Simulation summary

In3AsP2 [Imm2], wavelength: 670, thickness: 2000, diameter: 20, bias: 3, gap: HSE06, bands: semilocal
functional: a photodiode's simulation (drift-diffusion, with HSE06's gap and AMSET on r2SCAN's bands)
bandwidth (BW) as a photodiode: 46.58 GHz
QE at 670 nm: 100 %
product of 3 dB bandwidth and QE: 46.58 GHz
photodiode saturation current density: 4112.5 A/cm²

Li₂In₄AlAs₃Se₄ [I-4m2, tetragonal]
functional: r2SCAN+rVV10
formation energy: -0.78 eV/atom

W2Si3O12 [Pbcn]
functional: an optimally tuned hybrid with spin-orbit coupling
computed Eg: 5.41 eV

Ra₂SiO₄ [C2/m, monoclinic]
functional: DFT-r2SCAN
bulk modulus B0: 68 GPa

Ta₂SiO₆ [P4₂/mnm, tetragonal]
functional: DFT-r2SCAN
shear modulus: 148 GPa
modulus of elasticity in tension: 379 GPa

Li₆Ag₃Sn [P4/mmm, tetragonal], (110) slab
functional: DFT-r2SCAN
surface formation energy: 0.59 J m-2

ScZrS₂ [P6₃/mmc, hexagonal]
functional: DFT-PBEsol
volume: 17.1 Å^3/atom

Li2Y6N7 [R-3m]
functional: DFT-r2SCAN
formation energy: -1.60 eV/atom

Sc₂ZnB₆ [P6/mmm, hexagonal]
functional: DFT-r2SCAN
mass density: 4.19 g/cm³
energy relative to competing phases: 93 meV/atom
E_coh: 5.70 eV/atom
total density of states (TDOS) at EF: 0.18 per eV per atom

Ti₈N₇ [Fm-3m, cubic]
functional: DFT-r2SCAN
electrical resistivity due to phonon scattering at room temperature in the direction of highest conductivity, calculated with r²SCAN: 51.16 uOhm cm
resistivity anisotropy ρ_max/ρ_min (r2SCAN): 1.00
ρph(77 K) from Ziman's formula with r2SCAN: 3.53 uOhm cm
temperature coefficient of the phonon-limited resistivity at room temperature in r2SCAN: 0.449 % per K
electron transport lifetime τtr at room temperature (Drude model, r2SCAN): 5.4 fs
intraband plasma energy at the r2SCAN level: 4.23 eV

ordered Mg₀.₅Hg₀.₅Sb [P2₁/c, monoclinic]
functional: r2SCAN+rVV10
mass density: 6.83 g/cm³
energy relative to competing phases: 78 meV/atom
E_coh: 2.15 eV/atom

ordered RuSe₀.₅S₁.₅ [P2₁, monoclinic], temperature: 300
functional: DFT-r2SCAN
lattice thermal conductivity κL in the c direction at room temperature from the phonon BTE with the r2SCAN functional: 19.82 W/m·K
relative increase in r²SCAN κ_lat at room temperature on removing phonon-isotope scattering: 5.5 %

Ni₄AlSi₃ [R3, rhombohedral], wavelength: 1240, thickness: 10
functional: DFT-r2SCAN
CIE 1976 colour parameter b*: 1
chroma: 2
flat-surface solar absorptance: 45 %
T_vis (daylight, 10 nm thick film): 18 %
energy width of the hyperbolic regime: 0.00 eV
polarised reflectance contrast ΔR at 1240 nm: 9 points

InGeAsS [R3m, rhombohedral]
functional: DFT-r2SCAN
shear modulus: 16 GPa
modulus of elasticity in tension: 39 GPa

V₂Mo₃ [R-3m, rhombohedral], spin-orbit: if heavy
functional: DFT-r2SCAN
lowest principal value of ρe-ph at room temperature from r2SCAN with any correction for spin-orbit interaction: 6.97 uOhm cm
resistivity anisotropy ρ_max/ρ_min (r2SCAN, with any spin-orbit correction): 1.16
phonon-limited resistivity at 77 K from the Ziman formula (r2SCAN, including any spin-orbit correction): 0.69 uOhm cm
temperature coefficient of the phonon-limited resistivity at room temperature (r2SCAN, with any spin-orbit correction): 0.394 % per K
Drude momentum relaxation time of electrons at room temperature in r2SCAN, with any spin-orbit coupling correction included: 17.0 fs
Drude plasma frequency from r2SCAN, SOC-corrected where applicable: 6.28 eV

CsIn₂SbAs [R-3m, rhombohedral], (10-14) slab
functional: r2SCAN+rVV10
surface formation energy: 0.26 J m-2

Bi₂Ge₄Se₅S₂ [Cm, monoclinic]
functional: DFT-HSE06
computed min. direct gap: 0.76 eV

TlCuZrSe₃ [Cmcm, orthorhombic]
functional: DFT-HSE06
computed min. direct gap: 1.08 eV

CsKMgBr2Cl2 [Pmc21]
functional: DFT-r2SCAN
bulk modulus B0: 21 GPa

ZrO2 [C2/m]
functional: r2SCAN0
volume: 14.6 Å^3/atom
expt.: ZrO2 (P21/c): volume 11.72 Å³/atom (diffraction)

La₃RuN₅ [P4/ncc, tetragonal]
functional: r2SCAN+rVV10
volume: 15.4 Å^3/atom

InSn₄Sb₅ [R3m, rhombohedral]
functional: r2SCAN+rVV10
computed Eg: 0.00 eV

RhIr₃S₆ [P-1, triclinic], temperature: 300, mass of: S, mass: 79.0
functional: Boltzmann equation in PET-MAD, on a structure that the potential relaxed and DFT didn't, with S's mass set to 79
relative coherence contribution to the lattice thermal conductivity at room temperature (BTE, machine-learned potential, mass of one element modified): 0.82 %
four-phonon scattering fraction for heat-carrying phonons at room temperature (BTE, MLIP, one element's mass changed): 1.8 %
κ-weighted median phonon MFP at room temperature with mass substitution on one element (Boltzmann transport, ML force field): 79.1 nm
a-axis lattice thermal conductivity at room temperature (BTE, machine-learned potential, atomic mass of one element modified): 13.90 W/m·K
b-axis lattice thermal conductivity κ_lat at room temperature with mass substitution on one element (machine-learned interatomic potential, phonon BTE): 19.27 W/m·K
c-axis κL at room temperature (MLIP, phonon BTE, one element's mass modified): 16.25 W/m·K

Al₂Ti₃Si₂O₁₃ [P312, trigonal]
functional: DFT-r2SCAN
volume: 10.9 Å^3/atom